Computed values

Q: What does BKS (force field) give for alpha-quartz O2Si (#152) (+3.6% uniaxial strain along [0001])?
A: The volume is 13.1 Å³ per atom.
Experimentally, unstrained O2Si (P3221) has a volume of 13.03 Å³/atom (diffraction).

Q: What does r²SCAN give for Ag2AuIn (#164)?
A: The volume is 18.9 Å³ per atom.

Q: What does r²SCAN give for Ag2Au (#166)?
A: The volume is 17.3 Å³ per atom.

Q: What does GGA-PBE give for CuRu2 (#164)?
A: The volume is 13.5 Å³ per atom.

Q: What does PET-OMAD-S (machine-learned potential) give for SrZn2Sb2 (P-3m1) (+1.5% biaxial strain in the (0001) plane)?
A: The volume is 26.8 Å³ per atom.
As measured, unstrained SrZn2Sb2 (P-3m1) has a volume of 27.06 Å³/atom (diffraction).

Q: What does PET-OMat-S (machine-learned potential) give for La2S3 (P-3m1)?
A: The volume is 26.9 Å³ per atom.
In the lab, La2S3 (Pnma) shows a volume of 25.78 Å³/atom (diffraction).

Task: estimate the PET-OMAD-S (machine-learned potential) result for AlAs2B (#156).
Answer: volume 18.1 Å³ per atom

Q: What does GGA-PBEsol give for cubic AgCl6Cs2In?
A: The volume is 28.0 Å³ per atom.
Experiment gives it a volume of 28.68 Å³/atom (213 K, diffraction).

Task: estimate the GFN1-xTB (tight binding) result for B1 AgCl.
Answer: volume 21.7 Å³ per atom
Experimentally, AgCl (Fm-3m) has a volume of 21.33 Å³/atom (diffraction).

Task: estimate the GGA-PBEsol result for zincblende AlAs (#216) (-3% uniaxial strain along [111]).
Answer: volume 22.5 Å³ per atom
Experimentally, unstrained AlAs (F-43m) has a volume of 22.67 Å³/atom (diffraction).

Q: What does GGA-PBE give for CGe2Si (#115)?
A: The volume is 16.9 Å³ per atom.

Task: estimate the GGA-PBEsol result for MgO2Zn (#166) (+0.8% uniaxial strain along [1-100]).
Answer: volume 9.6 Å³ per atom

Task: estimate the SevenNet-l3i5 (machine-learned potential) result for MgSe2Zn (#166) (+1% biaxial strain in the (0001) plane).
Answer: volume 20.5 Å³ per atom

Q: What does GGA-PBEsol give for TiNb (Pm-3m)?
A: The volume is 16.8 Å³ per atom.

Q: What does GGA-PBEsol give for rock-salt ZnTe (Fm-3m)?
A: The volume is 22.5 Å³ per atom.
As measured, ZnTe (F-43m) has a volume of 28.08 Å³/atom (diffraction).

Q: What does GGA-PBEsol give for antifluorite Na2Se?
A: The volume is 26.0 Å³ per atom.
In the lab, it shows a volume of 26.31 Å³/atom (diffraction).

Task: estimate the PET-OMat-S (machine-learned potential) result for γ-CMo (#187) (+0.75% uniaxial strain along [11-20]).
Answer: volume 10.4 Å³ per atom

Task: estimate the optB86b-vdW result for rutile GeO2 (+4.5% biaxial strain in the (100) plane).
Answer: volume 9.9 Å³ per atom
When unstrained GeO2 (P42/mnm) is measured, the volume is 9.26 Å³/atom (diffraction).

Task: estimate the rSCAN result for KF (Fm-3m).
Answer: volume 18.6 Å³ per atom
Measurements on it find a volume of 19.11 Å³/atom (diffraction).

Q: What does GGA-PBEsol give for Ti2AlC MAX phase (P63/mmc) (+1% biaxial strain in the (0001) plane)?
A: The volume is 13.8 Å³ per atom.

Q: What does LDA give for cubic Rb2Se (+1.5% biaxial strain in the (001) plane)?
A: The volume is 40.6 Å³ per atom.
Measurements on unstrained Rb2Se (Fm-3m) find a volume of 42.97 Å³/atom (diffraction).

Task: estimate the r²SCAN result for Li (Im-3m) (started as bcc).
Answer: volume 21.0 Å³ per atom
As measured, it has a volume of 21.61 Å³/atom (293 K, diffraction).

Task: estimate the PET-OMat-S (machine-learned potential) result for AgAl (P3m1).
Answer: volume 17.1 Å³ per atom
Experiment gives AgAl (R-3m) a volume of 17.18 Å³/atom (diffraction).

Q: What does GGA-PBEsol give for AlCuTi (#107)?
A: The volume is 14.1 Å³ per atom.